DFT results

Formula & Symmetry & Functional & Result & measured \\
\hline
MgCaF4 & P21/c, #14 & DFT-r2SCAN & net spin moment 0.00 Bohr magnetons per atom & - \\
ZrNa2S3 & C2/m, #12 & strained cells' levels (r2SCAN, without spin-orbit coupling) & deformation potential constant E1 for electrons 2.5 eV & - \\
GaBaGe2As3 & Pnma, #62 & r2SCAN+rVV10 & volume per atom 24.3 A^3/atom & - \\
CdLaO & P4/nmm, #129 & DFT-r2SCAN & formation enthalpy -2.18 eV atom⁻¹ & - \\
Nb2As3 & C2/m, #12 & DFT-r2SCAN & shear modulus 59 GPa; E 147 GPa & - \\
Mo4Ti2Si5 & Ibam, #72 & DFT-r2SCAN & hyperbolic bandwidth 0.00 eV; chroma C* 2; CIELAB lightness 76.5; a* value 2; CIE 1976 colour parameter b* 1; smallest principal value of ħω_p 1.73 eV & - \\
Bi3SbO7 & Cmcm, #63 & DFT-r2SCAN & shear modulus 64 GPa; E 167 GPa & - \\
V4BaO9 & P2/c, #13 & r2SCANh & computed band gap Eg 1.88 eV & - \\
MnNi6As & Fm-3m & r2SCAN+rVV10, from the optical spectrum & ωp,intra 3.80 eV & - \\
MnZrSi2 (110) & Immm, #71 & DFT-PBEsol & vacuum work function 4.44 eV & - \\
V2Zn3O8 & P-1, #2 & r2SCAN+U & computed lowest direct bandgap 2.97 eV & V2Zn3O8 (Cmce): band gap 2.96 eV (powder, UV-vis absorption edge with integrating sphere) \\
Cu11Mn13O32 & C2/m & r2SCAN+U & mean free path at which the normalized cumulative κph reaches 0.5 at 300 K in r²SCAN+U BTE calculations 35.8 nm; four-phonon scattering fraction for heat-carrying modes at 300 K from the Boltzmann transport equation with r2SCAN+U 6.0 % & - \\